We ran PBEsol on NbHfPb2O6 in P4/mmm and found that its volume is 13.5 Å³/atom.
We ran SevenNet-l3i5 (machine-learned potential) on Mn2NiGaN in P4/mmm and found that its volume is 11.1 Å³/atom.
When HfPbN2 in P4/nmm is calculated with PBEsol, the volume is 15.8 Å³/atom.
When Cu2PbSnTe4 in I-4 (+0.8% biaxial strain in the (100) plane) is calculated with SevenNet-0 (machine-learned potential), the volume is 33.6 Å³/atom.
When CuPt-ordered Ga2PAs is calculated with GFN1-xTB (tight binding), the volume is 23.2 Å³/atom.
We ran PET-OMAD-S+D3(BJ) (machine-learned potential) on W3MoS8 in Imm2 (+2.4% uniaxial strain along [001]) and found that its volume is 16.7 Å³/atom.
We ran LDA on ZnPbS2 in P3m1 and found that its volume is 25.1 Å³/atom.
When diamond cubic Si is calculated with r²SCAN, the volume is 20.1 Å³/atom. When it is measured, the volume is 20.02 Å³/atom (298 K, diffraction).
We ran SevenNet-0 (machine-learned potential) on Ni9PtFeMn in P4mm (+2% biaxial strain in the (110) plane) and found that its volume is 11.7 Å³/atom.
We ran r²SCAN on V4CN3 in P3m1 (-0.75% uniaxial strain along [11-20]) and found that its volume is 10.8 Å³/atom.
When NiZr2 in I4/mcm (at 6 GPa) is calculated with PET-OMAD-S (machine-learned potential), the volume is 16.8 Å³/atom. When NiZr2 (I4/mcm) at ambient pressure is measured, the volume is 18.47 Å³/atom (diffraction).
When cubic SrCl2 is calculated with CHGNet 0.3.0+D3(BJ) (machine-learned potential), the volume is 28.1 Å³/atom. Experimentally, it has a volume of 28.23 Å³/atom (diffraction).
We ran MACE-MPA-0+D3(BJ) (machine-learned potential) on SiO2 in Ima2 and found that its volume is 17.9 Å³/atom. When SiO2 (P3221) is measured, the volume is 12.56 Å³/atom (298 K, diffraction).
We ran PBE on Ba2SbVO6 in P4/mmm (spins ferromagnetic) and found that its volume is 13.9 Å³/atom.
We ran SevenNet-0 (machine-learned potential) on Ti2TaC2Si in P-6m2 (-0.8% uniaxial strain along [11-20]) and found that its volume is 12.4 Å³/atom.
When As4SeS in P-3m1 is calculated with vdW-DF, the volume is 25.4 Å³/atom.
When ZrHf4N5 in R-3m (-0.5% biaxial strain in the (0001) plane) is calculated with PBEsol, the volume is 11.4 Å³/atom.
We ran PET-OMat-S (machine-learned potential) on HgSn2Pb3S6 in P4mm (at 0.5 GPa) and found that its volume is 25.4 Å³/atom.
When AuAgS in Cmcm is calculated with SevenNet-0 (machine-learned potential), the volume is 22.1 Å³/atom.
We ran PBE on Ca2SrF6 in I4/mmm and found that its volume is 14.9 Å³/atom.
When TaTiSi2 in Pmm2 (at 2.5 GPa) is calculated with r²SCAN, the volume is 14.9 Å³/atom.
We ran PBE on MoNbTi2Zr4Si8 in Cm and found that its volume is 16.3 Å³/atom.
When Ga4As3Sb in Cm (+1.5% biaxial strain in the (001) plane) is calculated with GFN1-xTB (tight binding), the volume is 25.7 Å³/atom.
We ran PET-OMat-S (machine-learned potential) on Zn3SO2 in Cmc21 (+0.5% biaxial strain in the (001) plane) and found that its volume is 14.7 Å³/atom.
When CdK4P2 in R-3m (+1.6% uniaxial strain along [11-20]) is calculated with SevenNet-l3i5 (machine-learned potential), the volume is 36.9 Å³/atom.
When HfBaO2F2 in R3m (at 1.5 GPa) is calculated with PBE, the volume is 14.7 Å³/atom.
When GaYN2 in R-3m is calculated with PBEsol, the volume is 11.8 Å³/atom.
When Al2GaN3 in Cm (Cm order with 39% unlike pairs) is calculated with MACE-MPA-0 (machine-learned potential), the volume is 11.0 Å³/atom.
When Mo2W in P-3m1 is calculated with PBE, the volume is 15.9 Å³/atom.
When SnZrPb2O6 in Amm2 (-1% biaxial strain in the (100) plane) is calculated with PBEsol, the volume is 13.9 Å³/atom.
We ran revPBE on LiNiY2Mg in Cmmm and found that its volume is 23.8 Å³/atom.
When CuWO4 in P-1 (-1% uniaxial strain along [010]) is calculated with MACE-MPA-0 (machine-learned potential), the volume is 11.9 Å³/atom. Experiment gives unstrained CuWO4 (P-1) a volume of 11.10 Å³/atom (diffraction).